r2SCAN gives GeBi<sub>2</sub>Te<sub>4</sub> in I-4m2 a calculated VBM–CBM gap of 0.00 eV. In experiments on GeBi2Te4 (R-3m), the band gap is 0.2 eV. HISS gives the (010) surface of RbKC2 in Pnma (14.3 Å film) a calculated VBM–CBM gap of 4.11 eV. PBEsol predicts that intermetallic MgYAl(10-10) surface in P6<sub>3</sub>/mmc (8.7 Å film) has a calculated VBM–CBM gap of 0.00 eV. PBE0 gives ZrTi<sub>3</sub>Ni<sub>4</sub>Ge<sub>4</sub> (zirconium titanium nickel germanide) in P-43m a calculated VBM–CBM gap of 1.49 eV.